Within PBEsol, an In-on-Al substitution (site 5 of 5) in ordered W<sub>0.5</sub>Mo<sub>0.5</sub>Al<sub>5</sub> (P312, trigonal) (on 1 of 30 sublattice sites) is found to have a lattice parameter a of 4.905 Å, a unit-cell parameter c of 8.849 Å, an avg. dopant–NN distance (12 neighbors) of 2.835 Å and a volume change per atom of 1.323 %.

B19 AuTi was studied in PBEsol, where its lattice parameter a equals 4.602 Å, its length of lattice vector b equals 2.866 Å, its unit-cell parameter c equals 4.925 Å, its crystallographic density D<sub>x</sub> equals 12.52 g/cm³, its mean nearest-neighbour distance equals 2.793 Å and its closest atom–atom distance equals 2.793 Å. In experiments on it, a = 4.6, b = 2.93, c = 4.85 Å (powder, X-ray diffraction, on the paper's own axes).

Within PBEsol, an In-on-Hg substitution in ordered Cd<sub>0.5</sub>Hg<sub>0.5</sub>Se (P3m1, trigonal) (In doping level: 25%) is found to have a lattice parameter a of 4.378 Å, a unit-cell parameter c of 7.019 Å, an avg. dopant–NN distance (4 neighbors) of 2.656 Å and a volume change per atom of 1.660 %.

A Ga-on-Sn substitution in SnHfS<sub>2</sub>Te<sub>2</sub> (P3m1, trigonal) (-0.5% (0001) epitaxial strain, dopant fraction 1/4) was studied in PBE+D3(BJ), where its lattice parameter a equals 3.774 Å, its unit-cell parameter c equals 12.70 Å, its avg. dopant–NN distance (6 neighbors) equals 2.677 Å and its volume change per atom equals -0.074 %.